{"formula": "monoclinic BiIn4CaSb", "sg": "Cm", "xc": "BLYP", "near-Fermi-level density of states (DOS, window half-width ≈ 0.4 eV) [states/eV per atom]": 0.486}
{"formula": "NbMo2In9", "sg": "Fmmm", "xc": "r2SCAN", "near-Fermi-level density of states (DOS, window half-width ≈ 0.4 eV) [states/eV per atom]": 0.264, "spin polarisation of the electronic states near the Fermi level [%]": 30.59, "maximum phonon frequency at Γ (simulation cell) [1/cm]": 189.8, "largest local magnetic moment (spin contribution) [μ_B]": 1.048, "enthalpy of mixing ΔH_mix from the I4/mmm end members MoIn3 and NbIn3 [meV/atom]": 4.879}
{"formula": "ZrNbN2", "sg": "P-6", "xc": "PBEsol", "near-Fermi-level density of states (DOS, window half-width ≈ 0.4 eV) [states/eV per atom]": 0.424, "shear modulus (VRH average) [GPa]": 136.1, "Young's modulus E in the Hill approximation [GPa]": 348.0, "elastic modulus C11 [GPa]": 429.3, "elastic modulus C12 [GPa]": 191.0, "elastic modulus C13 [GPa]": 150.8}
{"formula": "cubic Ti2MgO4", "sg": "Fd-3m", "case": "+2% uniaxial strain along [001], other dimensions held", "xc": "LDA", "near-Fermi-level density of states (DOS, window half-width ≈ 0.4 eV) [states/eV per atom]": 0.601}
{"formula": "orthorhombic Zn3Rh3Ir3VTa2", "sg": "Imm2", "xc": "PBEsol", "near-Fermi-level density of states (DOS, window half-width ≈ 0.4 eV) [states/eV per atom]": 0.435, "shear modulus (VRH average) [GPa]": 100.6, "Young's modulus E in the Hill approximation [GPa]": 267.0, "maximum phonon frequency at Γ (simulation cell) [1/cm]": 230.1, "enthalpy of mixing ΔH_mix from the I-4m2 end members TaIrRhZn and VIrRhZn [meV/atom]": 1.721, "Poisson's ratio (Voigt–Reuss–Hill average)": 0.327}
{"formula": "tetragonal ZrTiSb", "sg": "I4/mmm", "xc": "SOGGA", "near-Fermi-level density of states (DOS, window half-width ≈ 0.4 eV) [states/eV per atom]": 0.883}
{"formula": "tetragonal Hg2V", "sg": "I4/mmm", "xc": "WC", "near-Fermi-level density of states (DOS, window half-width ≈ 0.4 eV) [states/eV per atom]": 0.756, "largest local magnetic moment (spin contribution) [μ_B]": 0.488}
{"formula": "trigonal Mo2Ge", "sg": "P-31m", "xc": "HSE06", "near-Fermi-level density of states (DOS, window half-width ≈ 0.4 eV) [states/eV per atom]": 0.400}
{"formula": "AgCuSb", "sg": "P4/nmm", "xc": "HSE06", "near-Fermi-level density of states (DOS, window half-width ≈ 0.4 eV) [states/eV per atom]": 0.255}
{"formula": "monoclinic Zr3HfGe4", "sg": "Cm", "xc": "TM", "near-Fermi-level density of states (DOS, window half-width ≈ 0.4 eV) [states/eV per atom]": 0.379}
{"formula": "Co2Sn3Ge", "sg": "Pn-3m", "xc": "PBEsol", "near-Fermi-level density of states (DOS, window half-width ≈ 0.4 eV) [states/eV per atom]": 0.637, "maximum phonon frequency at Γ (simulation cell) [1/cm]": 230.6, "enthalpy of mixing ΔH_mix from the Fm-3m end members CoSn2 and CoGe2 [meV/atom]": 47.27}
{"formula": "tetragonal GaAlFe6Si4", "sg": "I4/mmm", "case": "+3% uniaxial strain along [001]", "xc": "AM05", "near-Fermi-level density of states (DOS, window half-width ≈ 0.4 eV) [states/eV per atom]": 0.667, "energy difference ΔE with respect to the unstrained lattice [meV/atom]": 8.133, "σ_uniaxial (tensile > 0) [GPa]": 8.335}
{"formula": "cubic Ga4Mn", "sg": "Im-3m", "xc": "rSCAN", "near-Fermi-level density of states (DOS, window half-width ≈ 0.4 eV) [states/eV per atom]": 0.244, "largest local magnetic moment (spin contribution) [μ_B]": 1.860, "observed": "ordered moment = 0.8 μB (cubic PtHg4 type, for Mn, 1.5 K, neutron powder diffraction)"}
{"formula": "HfTaV2Ge2", "sg": "P4mm", "xc": "SCAN+rVV10", "near-Fermi-level density of states (DOS, window half-width ≈ 0.4 eV) [states/eV per atom]": 0.423}
{"formula": "cubic SnAuSb", "sg": "F-43m", "xc": "r2SCAN", "remark": "doubtful", "near-Fermi-level density of states (DOS, window half-width ≈ 0.4 eV) [states/eV per atom]": 0.308}
{"formula": "Ta3NbTe8", "sg": "R-3m", "xc": "HSE06+D3(BJ)", "near-Fermi-level density of states (DOS, window half-width ≈ 0.4 eV) [states/eV per atom]": 0.495}
{"formula": "monoclinic NiPt2Mg", "sg": "C2/m", "xc": "SOGGA", "near-Fermi-level density of states (DOS, window half-width ≈ 0.4 eV) [states/eV per atom]": 0.861, "spin polarisation of the electronic states near the Fermi level [%]": -16.02, "largest local magnetic moment (spin contribution) [μ_B]": 0.441}
{"formula": "monoclinic SnCSi6", "sg": "Cm", "xc": "HSE06", "near-Fermi-level density of states (DOS, window half-width ≈ 0.4 eV) [states/eV per atom]": 0.086, "maximum phonon frequency at Γ (simulation cell) [1/cm]": 736.3}
{"formula": "hexagonal Nb2TaC3", "sg": "P-62c", "xc": "HSE06", "near-Fermi-level density of states (DOS, window half-width ≈ 0.4 eV) [states/eV per atom]": 0.368, "maximum phonon frequency at Γ (simulation cell) [1/cm]": 829.4}
{"formula": "orthorhombic CuRuZrSc", "sg": "Imm2", "xc": "PBEsol", "near-Fermi-level density of states (DOS, window half-width ≈ 0.4 eV) [states/eV per atom]": 0.690, "maximum phonon frequency at Γ (simulation cell) [1/cm]": 259.7}
{"formula": "Sr7CaP4", "sg": "R3m", "xc": "r2SCAN+rVV10", "near-Fermi-level density of states (DOS, window half-width ≈ 0.4 eV) [states/eV per atom]": 0.460, "enthalpy of mixing ΔH_mix from the R-3m end members Sr2P and Ca2P [meV/atom]": 1.734}
{"formula": "orthorhombic VTiZrO", "sg": "Immm", "xc": "LDA", "near-Fermi-level density of states (DOS, window half-width ≈ 0.4 eV) [states/eV per atom]": 0.829}
{"formula": "hexagonal SrSi2", "sg": "P63/mmc", "xc": "r2SCAN-L", "near-Fermi-level density of states (DOS, window half-width ≈ 0.4 eV) [states/eV per atom]": 0.266}
{"formula": "triclinic SnZrSe4", "sg": "P-1", "xc": "r2SCAN+D3(BJ)", "near-Fermi-level density of states (DOS, window half-width ≈ 0.4 eV) [states/eV per atom]": 0.219}